compound	symmetry	case	functional	remark	result	observed
ordered Cd0.5Hg0.5S	Pmc21	-	r2SCAN	-	energy relative to the ordered Pna21 structure -0.062 meV atom⁻¹	-
ordered Al0.5Ga0.5VO4	Cm	on the lattice of AlGaNb2O8	LDA	-	calculated VBM–CBM gap 2.07 eV	-
Ni8AgAl3	P-6m2	-	PET-OMat-S (machine-learned potential)	-	average volume per atom 12.0 Å^3/atom	-
GdMn5P3	Cmcm	-	PBE+U	-	largest local spin magnetic moment μ_spin 6.920 Bohr magnetons	-
GeSi5C2	Pm	-	r2SCAN	-	calculated VBM–CBM gap 0.00 eV	-
Mo2ReS4Se2	Cm	+1.5% biaxial strain in the (001) plane	rev-vdW-DF2	-	calculated VBM–CBM gap 0.00 eV	-
Ti2Co4CuRh	P4/mmm	at 10 GPa	PET-OMat-S (machine-learned potential)	-	average volume per atom 11.5 Å^3/atom	-
ordered In0.8Ga0.2As0.6Sb0.4	Imm2	-	r2SCAN	-	average volume per atom 24.3 Å^3/atom	-
VSe	P63/mmc	+1% biaxial strain in the (0001) plane	PBEsol	not the ground state	average volume per atom 16.8 Å^3/atom	unstrained VSe (P63/mmc): volume = 16.59 Å³/atom (diffraction)
CeAu2Si2	I4/mmm	-	HISS	-	DOS within ~0.2 eV of EF 0.803 states/eV per atom; spin polarization near the Fermi level 75.28 %; largest local spin magnetic moment μ_spin 0.984 Bohr magnetons	ordered moment = 1.29 μB (for Ce, 5 K, ordered moment of the A-type antiferromagnet)
TiNb4C4	I4/m	+1% uniaxial strain along [110]	HSE06	-	DOS within ~0.2 eV of EF 0.362 states/eV per atom	-
ordered CdSe0.5Te0.5	P3m1	+1% biaxial strain in the (11-20) plane	PET-OMAD-S (machine-learned potential)	-	average volume per atom 31.4 Å^3/atom	-
CdPd5AlGa	I4mm	-	r2SCAN	-	ρ 10.18 g/cm^3; average distance from each atom to its closest neighbor 2.641 Å; a-axis length 4.119 Å; c-axis length 14.25 Å; mean distance d_avg of the 12 nearest atoms from the Cd site 2.889 Å	-
Pb3Hg2Sn3S8	Cm	-	LDA	-	calculated lowest direct bandgap 0.306 eV	-
Cd3SeTe2	C2/c	-	PBEsol	-	calculated VBM–CBM gap 0.00 eV	-
PuGa	Cmmm	-	r2SCAN-L	-	net magnetic moment μ 2.69 μ_B/atom	-
C4H10N4Se2	P21/c	-	r2SCAN+D3(BJ)	-	average volume per atom 10.4 Å^3/atom	-
VFe5S8	Pm	at 10 GPa	r2SCAN	-	calculated VBM–CBM gap 0.00 eV	-
CeNiGe	P63/mmc	-	r2SCAN	doubtful: the gap is so narrow that the bands may be crossed or inverted	calculated lowest direct bandgap 0.097 eV	-
BAlPSb	I212121	-	PET-OMat-S (machine-learned potential)	-	isotropic aggregate VP 6.102 km/s; transverse acoustic velocity vT in polycrystalline form 3.550 km/s; Debye characteristic temperature from elastic data 435.8 K	-
MnPd2Al	I4/mmm	-	PBEsol	-	ΔEf -0.56 eV per atom	-
ordered K0.2Na0.8Br	Immm	-	AM05	-	average volume per atom 29.2 Å^3/atom	-
RuCoNiSi6	Imm2	-	LDA	-	DOS within ~0.2 eV of EF 0.355 states/eV per atom	-
PbAs4Se7	P-3m1	-	HSE06	-	calculated lowest direct bandgap 0.719 eV	-